First-principles data

Formula	Symmetry	Theory	Band gap Eg including spin-orbit coupling (r2SCAN) [eV]	experiment
rhombohedral thallium silver scandium fluoride TlAg2ScF6	R-3, rhombohedral	r2SCAN with spin–orbit coupling	3.58	-
Cs2YF5	P4/mmm	r2SCAN with spin–orbit coupling	7.10	-
Ra2PtH4	I4/mmm	r2SCAN with spin–orbit coupling	1.88	-
rhombohedral sodium strontium tantalum oxide NaSr3TaO6	R-3c, rhombohedral	r2SCAN with spin–orbit coupling	4.38	-
monoclinic iridium silicide Ir3Si5	P21/c, monoclinic	r2SCAN with spin–orbit coupling	1.03	band gap 1.2 eV (direct, optical)
BaLaON	Pca21	r2SCAN with spin–orbit coupling	1.37	-
rhombohedral rubidium potassium gold antimonide Rb2KAu3Sb2	R-3m, rhombohedral	r2SCAN with spin–orbit coupling	1.22	-
tetragonal silver protactinium fluoride Ag3PaF8	I4/mmm, tetragonal	r2SCAN with spin–orbit coupling	2.11	-
monoclinic lithium yttrium iodide LiYI4	P2/m, monoclinic	r2SCAN with spin–orbit coupling	2.16	-
tetragonal lithium thallium indium sulfide Li2TlInS4	I-4, tetragonal	r2SCAN with spin–orbit coupling	1.97	-
monoclinic Ba2O3H2	C2/m, monoclinic	r2SCAN with spin–orbit coupling	3.38	-
rhombohedral AlScCO	R-3m, rhombohedral	r2SCAN with spin–orbit coupling	0.61	-
monoclinic ordered Mg0.5Cd0.5S	Cm, monoclinic	r2SCAN with spin–orbit coupling	2.60	-
spinel In2CdO4	Fd-3m, cubic	r2SCAN with spin–orbit coupling	1.56	-
CdI2-type SiS2	P-3m1	r2SCAN with spin–orbit coupling	1.72	-
tetragonal lithium platinum hydride Li2PtH4	I4/mmm, tetragonal	r2SCAN with spin–orbit coupling	2.11	-
monoclinic barium copper cadmium sulfide Ba2Cu2Cd2S5	C2/m, monoclinic	r2SCAN with spin–orbit coupling	1.48	band gap 2.21 eV (UV-vis diffuse reflectance)
rhombohedral barium tantalum sulfide Ba3Ta2S8	R-3m, rhombohedral	r2SCAN with spin–orbit coupling	2.57	-
monoclinic FeC6N6H4	P21/c, monoclinic	r2SCAN with spin–orbit coupling	4.83	-
trigonal cesium lead cadmium bromide Cs3Pb2CdBr9	P-3m1, trigonal	r2SCAN with spin–orbit coupling	2.08	-
CsAgBrF	P63mc	r2SCAN with spin–orbit coupling	2.42	-
orthorhombic barium yttrium copper selenide BaYCuSe3	Cmcm, orthorhombic	r2SCAN with spin–orbit coupling	1.17	-
Rb4Mg3H10	Cmce	r2SCAN with spin–orbit coupling	3.97	-
orthorhombic PbLiBrF2	Cmcm, orthorhombic	r2SCAN with spin–orbit coupling	3.65	-